Within GGA-PBE, ordered Hf0.25Zr0.75O2 [P-4m2] (+0.75% (100) biaxial strain) is found to have a lattice constant c of 10.61 Å, a density of 6.938 g/cm³, a mean distance to the nearest neighbour of 2.072 Å, a shortest distance from O to its first shell of neighbours of 2.061 Å, a longest distance from O to its first shell of neighbours of 2.084 Å and a strain normal to the (100) plane of -0.582 %.

Sr2MnCoO6 [P4/mmm] (-2.4% (100) biaxial strain) was studied in LDA, where its lattice constant c equals 7.371 Å, its density equals 6.294 g/cm³, its mean distance to the nearest neighbour equals 1.984 Å, its shortest distance from Mn to its first shell of neighbours equals 1.813 Å, its longest distance from Mn to its first shell of neighbours equals 1.901 Å and its strain normal to the (100) plane equals 2.346 %.

Within GGA-PBEsol, IrCo3GeSi3 [R3] (+3% uniaxial strain along [11-20]) is found to have a lattice constant c of 7.855 Å, a density of 9.282 g/cm³, a mean distance to the nearest neighbour of 2.338 Å, a shortest distance from Co to its first shell of neighbours of 2.318 Å, a longest distance from Co to its first shell of neighbours of 2.864 Å and a mean transverse strain of -0.876 %.

Within r²SCAN, tetragonal SrSnO3 (+1.5% (100) biaxial strain) is found to have a lattice constant c of 8.364 Å, a density of 6.227 g/cm³, a mean distance to the nearest neighbour of 2.175 Å, a shortest distance from Sn to its first shell of neighbours of 2.053 Å, a longest distance from Sn to its first shell of neighbours of 2.091 Å and a strain normal to the (100) plane of -1.129 %. Measurements on unstrained SrSnO3 (orthorhombic, Pnma) find a density of 6.56 g/cm³ (powder, X-ray density).

Ni2Cu3Al3 [C2/m] was studied in r²SCAN (remark: doubtful), where its lattice constant c equals 6.210 Å and its longest distance from Ni to its first shell of neighbours equals 2.849 Å.

Within GGA-PBEsol, rutile SnO2 [P42/mnm] (-1% uniaxial strain along [100]) is found to have a lattice constant c of 3.220 Å, a density of 6.846 g/cm³, a mean distance to the nearest neighbour of 2.064 Å, a shortest distance from O to its first shell of neighbours of 2.064 Å, a longest distance from O to its first shell of neighbours of 2.073 Å and a mean transverse strain of 0.383 %. Measurements on unstrained SnO2 (P42/mnm) find a = 4.728, c = 3.18 Å (powder, X-ray diffraction) and a density of 7 g/cm³ (288 to 298 K).

Within rVV10, TlGaSSe [P-6m2] (+2% uniaxial strain parallel to [11-20]) is found to have a lattice constant c of 16.21 Å, a density of 5.836 g/cm³, a mean distance to the nearest neighbour of 2.586 Å, a shortest distance from Ga to its first shell of neighbours of 2.448 Å, a longest distance from Ga to its first shell of neighbours of 2.498 Å and a mean transverse strain of -0.564 %.

NbCrN2 [P4/mmm] (-3% uniaxial strain parallel to [100]) was studied in GGA-PBEsol, where its lattice constant c equals 4.236 Å, its density equals 7.539 g/cm³, its mean distance to the nearest neighbour equals 2.118 Å, its shortest distance from Nb to its first shell of neighbours equals 2.118 Å, its longest distance from Nb to its first shell of neighbours equals 2.121 Å and its mean transverse strain equals 0.810 %.